Computed values

DFT (PBE) run on Bi2S3, 2D slab finished: mean nearest-neighbour distance = 2.796 Å, thickness d from the bottommost to the topmost atom = 6.639 Å, lattice constant a = 4.049 Å, mean first-shell distance at the S site = 2.873 Å
PET-OMat-S (machine-learned potential) run on VNb5N6 in P-6m2 finished: heat of formation = -1.05 eV/atom
DFT (PBE) run on AgCu2Co in P-6m2, lattice parameters set to AgCu2Al values finished: mean density of states in a window of roughly ±0.2 eV centred on EF = 0.746 states/eV per atom, mean Fermi velocity ⟨vF⟩ = 3.890 10⁵ m/s, spin polarization ratio near the Fermi energy = -54.55 %, highest spin moment of any atom = 1.746 Bohr magnetons
DFT (PBEsol) run on Lu2NiSiS6 in P4/mmm finished: volume = 17.7 Å³ per atom
DFT (PBE) run on HfWC2 in P4/mmm (remark: doubtful) finished: ΔE relative to the R-3m configuration = 91.83 meV atom⁻¹
DFT (PBE) run on W2TeO9 in Cmmm finished: density ρ = 6.329 g/cc, mean nearest-neighbour distance = 1.912 Å, lattice constant a = 5.407 Å, length of lattice vector b = 16.21 Å, c-axis length = 3.826 Å, average of the 6 shortest interatomic distances from the Te site = 1.912 Å
BKS (force field) run on SiO2 in C2221, uniaxial strain ∥ [001]: +2% finished: E(ε) − E(0) = 1.450 meV atom⁻¹, uniaxial stress (tension positive) = 1.477 GPa
r2SCAN meta-GGA run on MgAuGa in P-62m, biaxially strained by -1% in the (11-20) plane finished: volume = 17.4 Å³ per atom; vs measured: unstrained MgAuGa (P-62m): volume = 17.62 Å³/atom (296 K, diffraction)
DFT (PBE) run on OsPBi in Pmn21 finished: K0 = 130 GPa
r2SCAN meta-GGA run on TiCo2Be in Fm-3m finished: volume = 10.7 Å³ per atom
DFT (PBE) run on GaAlPSb in R3m, biaxially strained by -1% in the (0001) plane finished: calculated bandgap energy = 0.27 eV
DFT (PBEsol) run on Bi2Sb2SeTe5, sheet, +1.5% uniaxial strain along a shortest lattice vector finished: conduction band minimum below the vacuum level = 4.61 eV
PBE+D3(BJ) run on beta-HGaO2 in Pmn21, at 10 GPa finished: calculated lowest direct band-gap energy E_dir = 3.608 eV; vs measured: HGaO2 (α, orthorhombic, Pnma): optical gap = 5.27 eV (direct allowed, sol-gel film on quartz annealed at 300 C, UV-VIS absorption)
DFT (PBEsol) run on Zr4CN3 in Pm-3m, biaxially strained by +2.4% in the (001) plane finished: mean density of states in a window of roughly ±0.2 eV centred on EF = 0.300 states/eV per atom, E(ε) − E(0) = 25.44 meV atom⁻¹, average in-plane stress (tensile positive) = 13.29 GPa
CHGNet 0.3.0 (machine-learned potential) run on matlockite (PbFCl), under biaxial strain of -2.25% in the (001) plane, other dimensions fixed finished: E(ε) − E(0) = 7.497 meV atom⁻¹, average in-plane stress (tensile positive) = -2.790 GPa
MACE-MPA-0 (machine-learned potential) run on Ni10Zn3Si3 in Amm2, -0.75% biaxial strain in the (010) plane finished: volume = 11.3 Å³ per atom
PET-OMat-S+D3(BJ) (machine-learned potential) run on HfZr3SSe7 in P3m1 finished: minimum optical phonon frequency ω_min at the Γ point (imaginary modes negative) = 20.33 cm⁻¹
PET-OMAD-S (machine-learned potential) run on TaCuS2 in P63mc, biaxially strained by +3% in the (0001) plane finished: E(ε) − E(0) = 17.43 meV atom⁻¹, average in-plane stress (tensile positive) = 5.851 GPa
GFN1-xTB (tight binding) run on PbSi11 in P3m1 (remark: without LO-TO splitting) finished: highest Γ-point phonon frequency = 453 cm⁻¹
DFT (PBEsol) run on Na6Cl5I in Cmmm, under biaxial strain of +1.5% in the (001) plane, other dimensions fixed finished: mean nearest-neighbour distance = 2.826 Å, shortest I–neighbor distance in the first coordination shell = 2.892 Å, longest I bond length in the first coordination shell = 3.104 Å
DFT (PBE) run on BaSrBi in Imm2 finished: lattice constant a = 5.257 Å, length of lattice vector b = 5.291 Å, c-axis length = 18.69 Å, density ρ = 5.544 g/cc, mean nearest-neighbour distance = 3.537 Å, shortest Bi–neighbor distance in the first coordination shell = 3.493 Å
DFT (PBEsol) run on K2LiMnF6 in Fm-3m finished: heat of formation = -2.75 eV/atom
DFT (PBEsol) run on AlBN2 in P3m1 finished: minimum optical phonon frequency ω_min at the Γ point (imaginary modes negative) = 301.5 cm⁻¹, average electronic part of the relative permittivity = 4.941
PET-MAD-S 1.6 (machine-learned potential) run on MgSiAs2O8 in Amm2, -1% uniaxial strain along [010] finished: volume = 11.1 Å³ per atom